| Crystal | Symmetry | System | Method | Result | lab value |
|---|---|---|---|---|---|
| Hf3TiRh4P4 | P-43m, no. 215 | in the unit cell of Hf3TiRh4As4 | HSE06 hybrid DFT | computed minimum direct band gap 1.413 eV | - |
| LaC3O6H3 | R3m, no. 160 | - | DD-RSH-CAM | computed minimum direct band gap 8.734 eV | - |
| NaBiHf2O6 | Imm2, no. 44 | - | evGW0@PBEsol | computed minimum direct band gap 4.683 eV | - |
| HfZr2TiO8 | Pm, no. 6 | P = 1.5 GPa | DFT (PBEsol) | computed minimum direct band gap 3.658 eV | - |
| CsHSe | I4mm, no. 107 | - | HSE06 hybrid DFT | computed minimum direct band gap 3.536 eV | - |
| RbH2PO3S | Cm, no. 8 | in the unit cell of KH2PO3S | HSE06 hybrid DFT | computed minimum direct band gap 6.201 eV | - |
| PtSeSO8 | Cm, no. 8 | under biaxial strain of +1.6% in the (010) plane, other dimensions fixed | HSE06+D3(BJ) | computed minimum direct band gap 3.654 eV | - |
| LiYS2 | I4_1/amd, no. 141 | - | HSE06 hybrid DFT | computed minimum direct band gap 2.947 eV | - |
| Mg3ZnSi2O8 | R-3m | on the lattice of Mg3ZnGe2O8 | HSE06 hybrid DFT | computed minimum direct band gap 5.142 eV | - |
| SrThBr6 | C2/m, no. 12 | in the unit cell of CaThBr6 | rVV10 | computed minimum direct band gap 3.741 eV | - |
| barium hexafluorogermanate (BaGeF6) | R-3m, no. 166 | - | LAK | computed minimum direct band gap 7.090 eV | - |
| GaAl2PAs2 | P3m1, no. 156 | (0001) biaxial strain, ε = -1.2% | HSE06 hybrid DFT | computed minimum direct band gap 2.428 eV; energy relative to the unstrained structure 3.740 meV per atom; ⟨σ∥⟩ (tension positive) -2.276 GPa | - |
| SrAcGaO4 | I4mm, no. 107 | - | DFT (PBEsol) | computed minimum direct band gap 3.536 eV | - |
| lanthanum indate (LaInO3) | P6_3/mmc, no. 194 | (0001) biaxial strain, ε = +2.4% | M06 | computed minimum direct band gap 4.229 eV | - |
| Ba2LaTaO6 | R-3, no. 148 | - | r2SCAN+SOC | computed minimum direct band gap 4.304 eV | - |
| In2GaN3 | P-3m1, no. 164 | - | HSE06@PBE | computed minimum direct band gap 1.572 eV | - |
| Hg3Zn2SeTe4 | R3m, no. 160 | - | HSE06 hybrid DFT | computed minimum direct band gap 0.315 eV; hole conductivity effective mass (directional harmonic mean) 0.084 m₀ | - |
| rock salt lead(II) selenide | Fm-3m, no. 225 | +1.5% shear, axes [110] and [001] | M11 | computed minimum direct band gap 4.820 eV | unstrained PbSe (rocksalt, Fm-3m): smallest direct gap = 0.29 eV (300 K) |
| wurtzite Si0.5Ge0.5 | P6_3mc, no. 186 | (0001) biaxial strain, ε = -2.4% | WC | computed minimum direct band gap 0.818 eV | - |
| Sr2Hf3O8 | C2/m | at 1.5 GPa | GW (G0W0 from HSE06) | computed minimum direct band gap 6.859 eV | - |
| Cs3AgMoWO8 | P3m1, no. 156 | - | DD-RSH-CAM | computed minimum direct band gap 7.967 eV | - |
| zinc blende aluminum nitride | - | uniaxial [001] strain of +4.5% | HSE06 hybrid DFT | computed minimum direct band gap 5.313 eV | AlN (F-43m): smallest direct gap = 5.93 eV (film, spectroscopic ellipsometry) |
| Mg2CdZnS4 | R3m | - | GW (G0W0 from HSE06) | computed minimum direct band gap 2.780 eV | - |
| Cu2Hg2Sc2TeS5 | P1 | - | DFT (PBEsol) | computed minimum direct band gap 0.648 eV | - |